DFT results

- Cr4Al3 (space group I4/mmm, #139), under biaxial strain of +0.8% in the (001) plane: MACE-MPA-0 (machine-learned potential) strain energy 1.301 meV per atom, average in-plane stress (σ_xx + σ_yy)/2 (tensile > 0) 2.009 GPa
- PdCu2Al3 (space group P4/mmm, #123): r2SCAN meta-GGA cell length a 3.050 Å, lattice parameter c 8.617 Å, ρ_calc 6.515 g/cm^3, average nearest-neighbor distance 2.582 Å, minimum distance from Al to its nearest neighbors 2.563 Å, longest Al–neighbour distance in the first coordination sphere 3.050 Å
- In2AlGaS4 (space group C2, #5), 4 GPa: DFT (PBEsol) longest Al–neighbour distance in the first coordination sphere 2.264 Å, relative change in volume ΔV/V_0 -12.86 %
- Zn3Se2Te (space group P3m1, #156): SevenNet-0 (machine-learned potential) volume per atom 25.5 Å^3/atom
- β-lutetium disilicate: r2SCAN meta-GGA theoretical band-gap energy 5.28 eV [experimental value: optical gap = 7.15 eV (10 K, exciton peak in synchrotron VUV luminescence excitation)]
- D022 VPt3, under biaxial strain of +2.4% in the (001) plane: SevenNet-0 (machine-learned potential) volume per atom 15.2 Å^3/atom [experimental value: unstrained VPt3 (I4/mmm): volume = 14.58 Å³/atom (diffraction)]
- Ti8FeCo3In4 (space group P1, #1): optB88-vdW N(E) within ~0.4 eV of E_F 0.907 states/eV per atom
- Zr4HfMoN6 (space group C2/m): PET-OMat-S (machine-learned potential) Voigt–Reuss–Hill shear modulus 73.38 GPa, E_VRH 189.5 GPa, Poisson's ratio (Voigt–Reuss–Hill average) 0.291, polycrystalline longitudinal sound velocity 5.809 km/s, isotropic aggregate V_S 3.151 km/s, elastic-constant Debye temperature T_D 439.1 K